DFT results

At the HSE06 hybrid DFT level, Mg3Ti2Ru (P4/mmm) shows an electronic density of states near the Fermi level (within about 0.2 eV) of 0.820 states/eV per atom.

At the DFT-LDA level, VAu2 (I4/mmm) (remark: not the ground state) shows a net magnetic moment μ of 0.46 μB per atom.

According to r2SCAN meta-GGA, CoC2N2S2 (C2/m) has a highest spin magnetic moment among all atomic sites of 2.545 μ_B. In experiments on it, the ordered moment is 3.018 μB (for Co, 1.5 K, powder neutron diffraction).

According to r2SCAN meta-GGA, orthorhombic nickel monogermanide (-3% equibiaxial strain in (001)) has a cell volume per atom of 13.0 Å3/atom. Measurements on unstrained NiGe (Pnma) find a volume of 13.40 Å³/atom (diffraction).

According to PET-OMAD-S (machine-learned potential), SrCaSn4Se6 (C2/m) has a cell volume per atom of 27.0 Å3/atom.

At the DFT-LDA level, PdAuCuZn (Pmmm) shows a cell volume per atom of 13.5 Å3/atom.

According to r2SCAN meta-GGA, NiPt2 (I4/mmm) has a net magnetic moment μ of 0.58 μB per atom.

According to DFT (PBEsol), InAlSe2 (I4/mcm) has a ΔEf of -0.67 eV atom⁻¹.